Calculated properties

[DFT-r2SCAN] monoclinic Ag₃Cu₃Sn₂ in #6, +0.8% (001) biaxial strain: unit-cell parameter a = 4.899 Å, b-axis length = 4.473 Å, c lattice constant = 6.090 Å, mass per unit volume = 9.357 g/cm3, avg. NN distance rNN = 2.704 Å, minimum distance from Cu to its nearest neighbors = 2.595 Å
[DFT-PBEsol] cubic MoCo₂ in #227: unit-cell parameter a = 6.534 Å, mass per unit volume = 10.18 g/cm3, avg. NN distance rNN = 2.443 Å
[DFT-r2SCAN] tetragonal Cs₃TaO₈ in #121, +1.5% (110) biaxial strain: unit-cell parameter a = 7.449 Å, c lattice constant = 8.414 Å, mass per unit volume = 5.036 g/cm3, avg. NN distance rNN = 1.923 Å, minimum distance from Ta to its nearest neighbors = 2.009 Å, maximum distance from Ta to its first-shell neighbors = 2.068 Å; vs measured: unstrained Cs3TaO8 (I-42m): a = 7.394 Å (powder X-ray diffraction)
[DFT-PBE] CaMgF4 in Cmc21, at 16 GPa: unit-cell parameter a = 3.754 Å, b-axis length = 13.53 Å, c lattice constant = 5.146 Å, mass per unit volume = 3.567 g/cm3, avg. NN distance rNN = 1.949 Å, minimum distance from Mg to its nearest neighbors = 1.876 Å
[DFT-PBEsol] CaMgGe in F-43m, -1% biaxial strain in the (111) plane: unit-cell parameter a = 6.684 Å, mass per unit volume = 3.048 g/cm3, avg. NN distance rNN = 2.883 Å, minimum distance from Mg to its nearest neighbors = 2.879 Å, maximum distance from Mg to its first-shell neighbors = 2.939 Å, (111) out-of-plane strain = 0.725 %
[DFT-PBE] orthorhombic Ba₃SrBi₂ in #71, +0.75% (010) biaxial strain: unit-cell parameter a = 5.355 Å, b-axis length = 5.335 Å, c lattice constant = 19.15 Å, mass per unit volume = 5.570 g/cm3, avg. NN distance rNN = 3.647 Å, minimum distance from Ba to its nearest neighbors = 3.626 Å
[DFT-PBE] orthorhombic Li₂CoCl₄ in #65, -1.5% (001) biaxial strain: unit-cell parameter a = 7.199 Å, b-axis length = 10.10 Å, c lattice constant = 3.657 Å, mass per unit volume = 2.680 g/cm3, avg. NN distance rNN = 2.465 Å, minimum distance from Co to its nearest neighbors = 2.426 Å; vs measured: Li2CoCl4 (low temperature orthorhombic, Cmmm): a = 7.139, b = 10.19, c = 3.594 Å (3.5 K, neutron powder diffraction, on the paper's own axes)
[DFT-r2SCAN] hexagonal Sc₂LuAlO₆ in #187, pressure: 3 GPa: unit-cell parameter a = 3.406 Å, c lattice constant = 11.70 Å, mass per unit volume = 5.480 g/cm3, avg. NN distance rNN = 1.997 Å, minimum distance from Al to its nearest neighbors = 1.790 Å, maximum distance from Al to its first-shell neighbors = 1.966 Å
[DFT-PBE] rhombohedral IrCo in #166 (remark: not the ground state): unit-cell parameter a = 2.664 Å, c lattice constant = 12.62 Å, mass per unit volume = 16.14 g/cm3, avg. NN distance rNN = 2.605 Å, minimum distance from Co to its nearest neighbors = 2.605 Å, maximum distance from Co to its first-shell neighbors = 2.664 Å
[DFT-PBEsol] orthorhombic SnGe₃SSe₃ in #25, -1.5% strain applied along the [001] axis: unit-cell parameter a = 3.958 Å, b-axis length = 5.635 Å, c lattice constant = 7.944 Å, mass per unit volume = 5.676 g/cm3, avg. NN distance rNN = 2.683 Å, minimum distance from Se to its nearest neighbors = 2.648 Å
[DFT-PBE] rhombohedral ZnAl in #166: unit-cell parameter a = 2.872 Å, c lattice constant = 13.35 Å, mass per unit volume = 4.827 g/cm3, avg. NN distance rNN = 2.774 Å, minimum distance from Zn to its nearest neighbors = 2.774 Å, maximum distance from Zn to its first-shell neighbors = 2.872 Å
[DFT-PBE] tetragonal GdCo₄B₄ in #137, +1.2% strain applied along the [110] axis: unit-cell parameter a = 5.038 Å, c lattice constant = 6.990 Å, mass per unit volume = 8.166 g/cm3, avg. NN distance rNN = 2.008 Å, minimum distance from Co to its nearest neighbors = 2.051 Å, maximum distance from Co to its first-shell neighbors = 2.121 Å; vs measured: unstrained GdCo4B4 (P42/nmc): a = 5.043, c = 7.049 Å (298 K)